We ran MACE-MPA-0 (machine-learned potential) on HfTi5N6 in P-6m2 (remark: without LO-TO splitting) and found that its highest optical phonon frequency at Γ is 652 cm^-1.
We ran EAM (force field) on MgCu2 Laves phase (remark: without LO-TO splitting) and found that its highest optical phonon frequency at Γ is 286 cm^-1.
When PbZnSe2 in R-3m ((0001) plane strained biaxially by -2.4%) is calculated with SevenNet-l3i5 (machine-learned potential) (remark: without LO-TO splitting), the highest optical phonon frequency at Γ is 150 cm^-1.
We ran PET-OMat-S (machine-learned potential) on BiGa2AlP4 in Pm (remark: without LO-TO splitting) and found that its highest optical phonon frequency at Γ is 412 cm^-1.
When InAlAsSb in Pmm2 (-1.2% biaxial strain in the (001) plane) is calculated with PBE (remark: without LO-TO splitting), the highest optical phonon frequency at Γ is 323 cm^-1.
We ran PBEsol on Pb2TeS in R-3m (remark: without LO-TO splitting) and found that its highest optical phonon frequency at Γ is 170 cm^-1.
When indium monobismuthide in Pmmn ((001) plane strained biaxially by -3%) is calculated with PBEsol (remark: without LO-TO splitting), the highest optical phonon frequency at Γ is 119 cm^-1.
We ran SevenNet-0 (machine-learned potential) on fct iron platinum (remark: without LO-TO splitting) and found that its highest optical phonon frequency at Γ is 139 cm^-1.
When an isolated sheet of ordered AlTe0.5Se0.5 is calculated with PET-OMat-S (machine-learned potential) (remark: without LO-TO splitting), the highest optical phonon frequency at Γ is 426 cm^-1.
When a sheet of SnPtSe4 (+2% biaxial strain in its plane) is calculated with PBEsol (remark: without LO-TO splitting), the highest optical phonon frequency at Γ is 231 cm^-1.
We ran SevenNet-0 (machine-learned potential) on L10 TiGa ((001) plane strained biaxially by +0.8%) (remark: without LO-TO splitting) and found that its highest optical phonon frequency at Γ is 202 cm^-1.
When Bi2RuTiO6 in Pmm2 is calculated with PET-OMat-S (machine-learned potential) (remark: without LO-TO splitting), the highest optical phonon frequency at Γ is 669 cm^-1.
We ran PBEsol on ordered Sc0.5Ga0.5N in P3m1 ((11-20) plane strained biaxially by +3%) (remark: without LO-TO splitting) and found that its highest optical phonon frequency at Γ is 596 cm^-1.
We ran LDA on B2 RuTi in Pm-3m (remark: without LO-TO splitting) and found that its highest optical phonon frequency at Γ is 237 cm^-1.
When Ti2Ag in I4/mmm is calculated with r2SCAN (remark: without LO-TO splitting), the highest optical phonon frequency at Γ is 297 cm^-1.
When HfSn3S8 in P-4m2 is calculated with SevenNet-0 (machine-learned potential) (remark: without LO-TO splitting), the highest optical phonon frequency at Γ is 363 cm^-1.
In the lab, Si0.5Ge0.5 (diamond-type random alloy, Fd-3m) shows a highest zone-centre phonon of 490 cm⁻¹ (film, 300 K, Raman scattering). When zinc-blende Si0.5Ge0.5 in F-43m ((110) plane strained biaxially by +0.8%) is calculated with PBEsol (remark: without LO-TO splitting), the highest optical phonon frequency at Γ is 403 cm^-1.
When Sr2RuZrO6 in I4/m is calculated with MACE-MPA-0 (machine-learned potential) (remark: without LO-TO splitting), the highest optical phonon frequency at Γ is 720 cm^-1.
We ran PBEsol on SnGe3O8 in P2 (+2% uniaxial strain along [001]) (remark: without LO-TO splitting) and found that its highest optical phonon frequency at Γ is 761 cm^-1.
We ran MACE-MPA-0 (machine-learned potential) on TaNbC in P-3m1 (remark: without LO-TO splitting) and found that its highest optical phonon frequency at Γ is 564 cm^-1.
We ran LDA on an isolated sheet of GeSSe (ΔL/L0 = +2.4% along the in-plane direction orthogonal to a shortest lattice vector, other dimensions clamped) (remark: without LO-TO splitting) and found that its highest optical phonon frequency at Γ is 361 cm^-1.
When Na2CaH2Cl2 in P4/mmm is calculated with SevenNet-l3i5+D3(BJ) (machine-learned potential) (remark: without LO-TO splitting), the highest optical phonon frequency at Γ is 1671 cm^-1.
When CoNiSn8 in C222 is calculated with SevenNet-l3i5 (machine-learned potential) (remark: without LO-TO splitting), the highest optical phonon frequency at Γ is 151 cm^-1.
We ran PBEsol on ordered PbZr0.5Ti0.5O3 in R3m (remark: without LO-TO splitting) and found that its highest optical phonon frequency at Γ is 797 cm^-1.
We ran PBEsol on TeO3 in R-3c (-1.5% biaxial strain in the (0001) plane) (remark: without LO-TO splitting) and found that its highest optical phonon frequency at Γ is 800 cm^-1.
We ran PBEsol on Ce2SnO6 in P-3m1 (remark: without LO-TO splitting) and found that its highest optical phonon frequency at Γ is 512 cm^-1.
When ordered Mg0.5Zn0.5Se in P63mc ((0001) plane strained biaxially by +1.2%) is calculated with PBE (remark: without LO-TO splitting), the highest optical phonon frequency at Γ is 309 cm^-1.
We ran PBEsol on KAgBr2 in P-3m1 (remark: without LO-TO splitting) and found that its highest optical phonon frequency at Γ is 149 cm^-1.
We ran PBE+D3(BJ) on titanium disulphide in P-3m1 ((0001) plane strained biaxially by +2%) (remark: without LO-TO splitting) and found that its highest optical phonon frequency at Γ is 364 cm^-1.
We ran PBE+D4 on ordered Ga0.5Al0.5P in P-4m2 (remark: without LO-TO splitting) and found that its highest optical phonon frequency at Γ is 457 cm^-1.
When chalcopyrite zinc tin diphosphide in I-42d is calculated with PBEsol (remark: without LO-TO splitting), the highest optical phonon frequency at Γ is 350 cm^-1.
We ran SevenNet-l3i5 (machine-learned potential) on HfSiC2 in P3m1 (remark: without LO-TO splitting) and found that its highest optical phonon frequency at Γ is 896 cm^-1.